DFT results

## AgIrSi2 (Pmn21, #31), Co atom occupying an Ir lattice site (Co(Ir)), dopant: Co, 12.5%
vdW-DF results
average DOS within approximately ±0.4 eV of the Fermi level: 0.356 states/eV per atom

## MoSiC2 (P3m1)
DFT (PBE) results
average DOS within approximately ±0.4 eV of the Fermi level: 0.411 states/eV per atom

## CuAg3I4 (P-43m, #215), neutral H in an interstitial position (H(i)), vs. pure elements, 32 atoms/cell
vdW-DF-C09 results
remark: doubtful: it includes the strain energy of another functional's geometry
E_f: 0.95 eV

## Pb2K2PSb (P3m1, #156), (11-20)-oriented surface, thickness t = 4.4 Å
HSE06@PBE results
theoretical band gap: 1.26 eV

## molybdenum phosphide (P3m1, #156), Se atom occupying a P lattice site (Se(P)), 1 of 18 replaced
PET-MAD-S 1.6 (machine-learned potential) results
substitution energy E_sub: 1.50 eV

## Ru3LaSiSb (P-6m2, #187), (11-20)-oriented surface, thickness t = 5.7 Å
DFT (PBEsol) results
average nearest-neighbor distance ⟨d_NN⟩: 2.553 Å
slab thickness between the outermost nuclei: 4.592 Å
min. internuclear distance: 2.369 Å

## GeBiSb3Te7 (P3m1, #156), neutral Sb antisite on the Te site (Sb(Te)) (site 7 of 7), supercell size: 36 atoms
LAK results
theoretical energy separation between the highest filled and lowest empty states: 0.000 eV

## 3C-SiC (F-43m), (110) surface, 9.2 Å film, hydrogen-capped
DFT-LDA results
theoretical minimum direct energy gap: 1.976 eV
lab value: bulk SiC (3C, F-43m): smallest direct gap 6.0 eV (298 K)

## Ag5PS4Cl2 (Amm2, #38), As atom occupying a S lattice site (As(S)) (4-fold site), 1 of 12 replaced
DFT (PBEsol) results
substitution energy E_sub: 1.49 eV

## Ru2WZr3Si3 (Amm2, #38), (010)-oriented surface, thickness t = 11.9 Å
DFT (PBE) results
specific surface energy: 2.47 J/m²

## BaLi4Se2I2 (P4/mmm, #123), Cl atom occupying a Se lattice site (Cl(Se)), dopant: Cl, 12.5%
BLYP+D3 results
remark: doubtful
total spin moment per cell: 0.107 μ_B
maximum site-projected spin moment: 0.020 μ_B

## W2NbTaTe8 (Pm, #6)
DFT (PBEsol) results
density: 9.196 g cm⁻³
average nearest-neighbor distance ⟨d_NN⟩: 2.747 Å
unit-cell parameter a: 6.451 Å
cell length b: 3.493 Å
unit cell dimension c: 13.32 Å
β (conventional cell): 90.10 degrees

## K3Cl2Br (Immm), (001) surface, 13.8 Å film
PBE+D3(BJ) results
specific surface energy: 0.46 J/m²

## Sn3Ge (P-4m2, #115)
DFT-LDA results
mean atomic volume: 30.1 A^3/atom

## VPtNi (Pmmm), (110) surface, 4.3 Å film
DFT (r2SCAN) results
electron work function: 4.90 eV

## alpha-quartz SiO2 (P3221), (0001) surface, 5.5 Å film
DFT (PBEsol) results
ionization potential (IP): 8.31 eV
lab value: SiO2 (amorphous): ionisation energy 9.4 eV

## lithium iron arsenide (P4/nmm, #129), (100)-oriented surface, thickness t = 5.6 Å
DFT (PBE) results
remark: doubtful
average DOS within approximately ±0.2 eV of the Fermi level: 1.114 states/eV per atom

## θ-aluminum oxide, (100)-oriented surface, thickness t = 11.5 Å
PBE+D3(BJ) results
theoretical band gap: 4.52 eV
lab value: bulk Al2O3 (θ, C2/m): band gap 7.4 eV

## Ge2SSe (Pmc21, #26), nanosheet, 2-layer stack
DFT (PBEsol) results
CBM effective mass: 0.32 m0

## AlIn4Sb5 (Cm, #8), (010)-oriented surface, thickness t = 6.9 Å
vdW-DF-C09 results
remark: doubtful: it includes the strain energy of another functional's geometry
specific surface energy: 0.59 J/m²

## AlGaIn2Sb4 (I-42m, #121)
DFT-LDA results
mean atomic volume: 30.8 A^3/atom

## CoPtPdNi (P4mm)
DFT (PBEsol) results
remark: without LO-TO splitting
ω_max(Γ): 254 cm⁻¹

## LiPt2Sn (P63/mmc), Zn substituting for Li, 1 in 8
DFT (PBE) results
average DOS within approximately ±0.4 eV of the Fermi level: 0.445 states/eV per atom

## CdMgTe2 (P-4m2, #115)
DFT (PBE) results
unit-cell parameter a: 4.648 Å
unit cell dimension c: 6.540 Å

## CdBa2As2 (Cmc21, #36)
PET-MAD-S 1.6 (machine-learned potential) results
mean atomic volume: 32.8 A^3/atom
lab value: volume 32.18 Å³/atom (150 K, diffraction)

## AuSrSi3 (I4mm, #107), As atom occupying a Si lattice site (As(Si)) (5-fold site), 1 of 15 replaced
PET-MAD-S 1.6 (machine-learned potential) results
substitution energy E_sub: -0.06 eV

## BST50 (Fm-3m, #225)
MACE-MPA-0 (machine-learned potential) results
remark: doubtful: the cell and its end members may not have kept one structure
energy relative to the composition-weighted average of SrTiO3 and BaTiO3 in their I4/mcm forms: 6.665 meV/atom

## Bi4Te2Se (R-3m, #166), (11-20)-oriented surface, thickness t = 11.0 Å
DFT (PBEsol) results
electron work function: 4.25 eV

## RbAu4In6 (P-6m2), neutral In vacancy (11-fold site), 33-atom cell, from the pure elements
optB88-vdW results
remark: doubtful: it includes the strain energy of another functional's geometry
E_f: 0.82 eV

## As2S3 (P21/c), sheet, 1 layer
PBE+D3(BJ) results
cleavage energy: 0.37 J/m²

## AuNa3O (Pm-3m, #221)
HSE06+D3(BJ) results
theoretical band gap: 1.80 eV

## AuAsP2Se7 (C2, #5), nanosheet, 2-layer stack
DFT-LDA results
remark: doubtful
ionization potential (IP): 4.70 eV